ZrIr2Si (space group Cmcm), ε_biax = -0.75% in the (010) plane / r²SCAN / calculated band gap: 0.00 eV
CdGeCl4 (space group C2/m), same cell size and shape as CdGeBr4 / rev-vdW-DF2 / calculated band gap: 2.96 eV
TiSn3S8 (space group P3m1), ε_[1-100] = -2%, uniaxial / HSE06+D3(BJ) / calculated band gap: 1.27 eV
MnCoNi2 (space group Pmmm), -1.5% biaxial strain in the (001) plane / r²SCAN+rVV10 / calculated band gap: 0.00 eV
Rb2TeO4 (space group I4/mmm) / GGA-PBEsol (remark: doubtful) / calculated band gap: 1.13 eV
AuHg4 (space group I4/m) / GGA-PBEsol (remark: doubtful: it relaxed to a cell whose proportions differ from the given one's by over 8%) / calculated band gap: 0.00 eV
Ti3CoPt2Si3 (space group P3m1), +2% biaxial strain in the (0001) plane, other dimensions held / GGA-PBEsol / calculated band gap: 0.00 eV
Ag4CdHgSn2S4Se4 (space group P1), under 2 GPa pressure / r²SCAN-L / calculated band gap: 0.20 eV
Zn4MnSe4Te (space group I-4), same cell size and shape as Cd4MnSe4Te / r²SCAN+rVV10 / calculated band gap: 1.00 eV
alpha-disodium carbonate, ε_biax = -1.5% in the (0001) plane / HSE / calculated band gap: 4.95 eV
MgMnRu2 (space group R-3m), ε_biax = +3% in the (0001) plane / HSE / calculated band gap: 0.00 eV
BaLaS2Cl (space group P4/nmm) / r²SCAN / calculated band gap: 0.21 eV
Ba2BiTaO6 (space group C2/m), ε_[001] = +0.75%, uniaxial / evGW0@PBEsol / calculated band gap: 3.56 eV [measured: Ba2BiTaO6 (R-3): band gap = 3.2 eV (film, 40 nm, optical absorption)]
Pb3GeSe4 (space group I4/mmm) / evGW@r²SCAN / calculated band gap: 0.56 eV
Cd4Te3Se (space group P-43m), ε_biax = +1.6% in the (001) plane / r²SCAN / calculated band gap: 0.91 eV
YTeS (space group Cm), on the lattice of YSeS / HSE / calculated band gap: 1.69 eV